First-principles data

formula & space group & system & functional & volume [Å³/atom] & measured \\
\hline
hexagonal In2GaAlO6 & P-6m2 & - & SevenNet-l3i5 (machine-learned potential) & 12 & - \\
cubic V3Si & - & - & DFT (PBEsol) & 13 & volume 13.24 Å³/atom (diffraction) \\
orthorhombic Ta3WN4 & Imm2 & +2% equibiaxial strain in (010) & r2SCAN meta-GGA & 11 & - \\
orthorhombic Ta3WO8 & Cmmm & - & DFT (PBEsol) & 12 & - \\
tetragonal TaWCo6 & P4/mmm & - & PET-OMat-S (machine-learned potential) & 12 & - \\
tetragonal Cs3NiCl5 & I4/mcm & - & DFT (PBEsol) & 33 & - \\
rhombohedral In8Sb7As & R3 & - & PET-OMat-S (machine-learned potential) & 32 & - \\
3C-SiC & F-43m & -1% equibiaxial strain in (001) & DFT (PBE) & 10 & unstrained SiC (F-43m): volume 10.35 Å³/atom (diffraction) \\
Ge2InGaSe5 & P3m1 & - & DFT-LDA & 22 & - \\
ilmenite-type ZnGeO3 & R-3 & -0.5% biaxial strain in the (10-10) plane & DFT (PBE) & 10 & - \\
alpha-CsPbBr3 & - & -0.75% equibiaxial strain in (001) & LAK & 42 & unstrained CsPbBr3 (Pm-3m): volume 40.45 Å³/atom (diffraction) \\
cubic Gd3Cu6Ga2 & Im-3m & - & PBE+U & 18 & - \\